Computed values

We ran r2SCAN meta-GGA on Heusler Co2MnSi ((111) plane strained biaxially by -1%) and found that its theoretical VBM–CBM gap is 0.00 eV. Experimentally, unstrained Co2MnSi (full-Heusler, Fm-3m) has a band gap of 0 eV (metallic, no gap).

We ran r2SCAN meta-GGA on CdPb4Se2Te3 [I4mm] and found that its formation energy per atom is -0.53 eV atom⁻¹.

We ran HSE06 hybrid DFT on AgCa2Cl6Li [R3] (at p = 0.5 GPa) and found that its lattice parameter a is 6.785 Å, its cell parameter along the c axis is 18.51 Å, its D_calc is 2.752 g/cm3, its mean NN distance is 2.613 Å, its shortest Ag–X distance (X in the first shell) is 2.651 Å and its distance from Ag to its farthest first-shell neighbor is 2.969 Å.

When S4SeTeZr3 [P3m1] is calculated with DFT (PBEsol), the theoretical VBM–CBM gap is 0.00 eV.

We ran r2SCAN+rVV10 on Au3Ni4 [I4/mmm] (spin polarisation off) and found that its volume per atom is 13.3 A^3/atom.

We ran r2SCAN meta-GGA on MgMn2Pt9 [P4/mmm] and found that its DOS within ~0.4 eV of EF is 0.688 states/eV per atom, its spin polarization P close to the Fermi level is 5.91 % and its maximum site-projected spin moment is 4.053 Bohr magnetons.

When AlGaTe2 [Cm] ((001) plane strained biaxially by -3%) is calculated with HSE06+D3, the lattice parameter a is 6.872 Å, the lattice parameter b is 11.90 Å, the cell parameter along the c axis is 9.078 Å, the D_calc is 4.880 g/cm3, the mean NN distance is 2.549 Å and the shortest Ga–X distance (X in the first shell) is 2.479 Å.

We ran r2SCAN meta-GGA on AgLuS2 [I41md] and found that its harmonic average of the effective mass of holes over crystal directions is 0.560 mₑ.

We ran DFT (PBEsol) on UAuAs2 [P4/nmm] and found that its formation energy per atom is -0.41 eV atom⁻¹.

We ran revTPSS on NiCu [Pm-3m] and found that its formation energy per atom is 0.10 eV atom⁻¹.

When NiPdPtTe6 [P312] is calculated with DFT (PBEsol), the DOS within ~0.2 eV of EF is 0.460 states/eV per atom.

When CaGaPt2Sn [P4/nmm] is calculated with r2SCAN meta-GGA, the D_calc is 9.989 g/cm3, the mean NN distance is 2.732 Å, the lattice parameter a is 4.340 Å, the cell parameter along the c axis is 10.92 Å and the Sn-site bond length averaged over the 5 nearest neighbours is 2.647 Å.

When B8FeMn [P2/m] is calculated with SCAN+rVV10, the DOS within ~0.2 eV of EF is 0.164 states/eV per atom, the spin polarization P close to the Fermi level is -33.23 % and the maximum site-projected spin moment is 0.718 Bohr magnetons.

We ran DFT-LDA on body-centered cubic argon and found that its effective mass of electrons is 0.50 mₑ. When Ar (solid, Fm-3m) is measured, the electron mass is 0.45 m_e (from Wannier series of CH3I impurity, impurity exciton spectra).

We ran DFT (PBEsol) on AuSb2U [P4/nmm] ((001) plane strained biaxially by +2%) and found that its lattice parameter a is 4.433 Å, its cell parameter along the c axis is 9.457 Å, its D_calc is 12.12 g/cm3, its mean NN distance is 3.026 Å, its shortest U–X distance (X in the first shell) is 3.170 Å and its distance from U to its farthest first-shell neighbor is 3.255 Å. When unstrained AuSb2U (P4/nmm) is measured, a = 4.375, c = 9.831 Å.

When HfMo2Si8Ti [P2] is calculated with DFT (PBEsol), the DOS within ~0.4 eV of EF is 0.363 states/eV per atom.

When Hg3Mg2Si4Sr2Zn [Cm] is calculated with PBEsol+D3 (remark: doubtful: it includes the strain energy of another functional's geometry), the formation energy per atom is -0.24 eV atom⁻¹.

When Zr8Ni [I4/mmm] is calculated with EAM (force field) (remark: doubtful: it relaxed to a cell whose proportions differ from the given one's by over 8%; without LO-TO splitting), the highest optical phonon frequency at Γ is 205 cm^-1.

When Pd3S [Cmcm] (-3% uniaxial strain along [100]) is calculated with DFT (PBEsol), the volume per atom is 15.1 A^3/atom.

We ran r2SCAN meta-GGA on Nb2MoAl [Fm-3m] (remark: without LO-TO splitting) and found that its highest optical phonon frequency at Γ is 322 cm^-1.

We ran DFT (PBEsol) on AlAuTa2 [I4/mmm] (remark: without LO-TO splitting) and found that its highest optical phonon frequency at Γ is 313 cm^-1.

We ran r2SCAN meta-GGA on SeSn2Te2 [Cmc21] (under uniaxial strain of -0.75% in the [100] direction) and found that its DOS within ~0.2 eV of EF is 0.472 states/eV per atom.

We ran r2SCAN+rVV10 on CuInO5Sc2 [P3m1] and found that its lattice parameter a is 3.253 Å, its cell parameter along the c axis is 11.94 Å, its D_calc is 5.287 g/cm3 and its mean NN distance is 2.089 Å.

When AuLuP2 [P4/nmm] is calculated with HSE06 hybrid DFT, the volume per atom is 18.1 A^3/atom.

We ran r2SCAN meta-GGA on WTiIr2O8 [Cmm2] (-1% biaxial strain in the (100) plane) and found that its volume per atom is 10.8 A^3/atom.

When Mg2O7Zn5 [Imm2] (Imm2 ordering, 48% unlike pairs) is calculated with DFT (PBEsol), the formation energy per atom is -1.83 eV atom⁻¹.

When Ba2BiN4V [P4mm] is calculated with WC (remark: doubtful: it includes the strain energy of another functional's geometry), the formation energy per atom is -0.45 eV atom⁻¹.

When YGa [Cmcm] is calculated with r2SCAN meta-GGA, the volume per atom is 23.9 A^3/atom. Experiment gives it a volume of 23.79 Å³/atom (diffraction).

When CaGaZn2 [R-3m] is calculated with HSE06 hybrid DFT, the lowest ω_opt(Γ) (< 0 if imaginary) is 13.20 cm^-1.

When Cl7IMo2O2 [P1] (at p = 1 GPa) is calculated with GLLB-SC, the theoretical VBM–CBM gap is 1.12 eV.

When Au3KLiNaP2 [R3m] is calculated with PET-MAD-S 1.6+D3(BJ) (machine-learned potential), the formation energy per atom is -0.48 eV atom⁻¹.

When Co4NbPt [F-43m] ((001) plane strained biaxially by +1.5%) is calculated with GAM, the DOS within ~0.2 eV of EF is 1.492 states/eV per atom, the spin polarization P close to the Fermi level is -70.94 % and the maximum site-projected spin moment is 1.698 Bohr magnetons.